Calculations on orthorhombic MoBr₃ (Pmmn) with r2SCAN+D4 yield an energy of formation of -0.8 eV per atom. As measured, MoBr3 (phase not stated) has a formation enthalpy of -283.7 kJ/mol (298.15 K, equilibrium measurements).

With vdW-DF2, we obtain for spessartine (Mn₃Al₂Si₃O₁₂) a volume of 10 Å³ per atom. In the lab, Mn3Al2Si3O12 (Ia-3d) shows a volume of 9.83 Å³/atom (293 K, diffraction).